DFT results

| compound | space group | case | method | remark | result | measured |
|---|---|---|---|---|---|---|
| SnBi4S7 | Cm | - | r²SCAN+rVV10 | - | density 6.362 g/cm³; mean distance to the nearest neighbour 2.753 Å; lattice constant a 13.59 Å; lattice constant b 3.991 Å; lattice constant c 11.69 Å; β of the conventional cell 103.9 ° | - |
| GaCo2Nb2P | I-42d | - | DFT (PBEsol) | - | hole mass (harmonic mean over directions) 0.333 m_e | - |
| Ir3Au | R-3m | - | SCAN | doubtful: it includes the strain energy of another functional's geometry | formation energy 0.23 eV per atom | - |
| ordered Cd0.5Hg0.5Se0.25Te0.75 | P3m1 | - | DFT (r2SCAN) | - | volume 34.0 Å³ per atom | - |
| ordered AlAs0.75Sb0.25 | I-42m | - | DFT (r2SCAN) | - | mean electron effective mass 0.23 electron masses | - |
| AgYBaSe3 | Cmcm | +2% isotropic strain within the (001) plane | MACE-MPA-0 (machine-learned potential) | - | volume 28.4 Å³ per atom | unstrained AgYBaSe3 (Cmcm): volume 26.36 Å³/atom (diffraction) |
| Cu8NbTi | P4/m | - | MACE-MPA-0 (machine-learned potential) | - | elastic constant C44 64.48 GPa; Poisson's ratio (Hill average) 0.363; longitudinal speed of sound in a polycrystal 4.971 km/s; transverse speed of sound in a polycrystal 2.306 km/s; elastic Debye temperature 328.1 K | - |
| In5CoFe4 | P4/mmm | - | DFT (PBEsol) | doubtful | formation energy 0.25 eV per atom | - |
| MoTa2Cd | P4/mmm | - | MS-B86bl | - | volume 17.8 Å³ per atom | - |
| AlGaAu2Y | P4/nmm | - | DFT (PBEsol) | - | calculated band gap 0.00 eV | - |
| TaMoN | P4/nmm | +2% uniaxial strain along [001] | DFT (r2SCAN) | - | density of states within about 0.2 eV of the Fermi level 0.250 states/eV per atom; energy relative to the unstrained cell 6.126 meV/atom; uniaxial stress, positive in tension 8.054 GPa | - |
| C8H6N2S6 | P21/c | at a pressure of 1 GPa | HSE06+D3 | - | calculated band gap 1.07 eV | - |
| PtZnLu2O6 | C2/m | with the lattice vectors of La2ZnPtO6 | DFT (PBEsol) | - | hole mass (harmonic mean over directions) 1.591 m_e | - |
| Cu3NiPt4 | P4/mmm | - | MVS | - | density of states within about 0.2 eV of the Fermi level 0.641 states/eV per atom; spin polarisation near the Fermi level -41.36 %; largest spin moment on one atom 0.968 μB | - |
| Zr3N | P6322 | - | SevenNet-0 (machine-learned potential) | - | shear modulus (Hill average) 41.38 GPa; Young's modulus (Hill average) 112.7 GPa; elastic constant C11 189.1 GPa; elastic constant C12 105.2 GPa; elastic constant C13 112.9 GPa; elastic constant C33 187.0 GPa | - |
| Fe2SrBa3Se9 | P3m1 | at a pressure of 3 GPa | DFT (r2SCAN) | not the ground state | change in volume -6.723 % | - |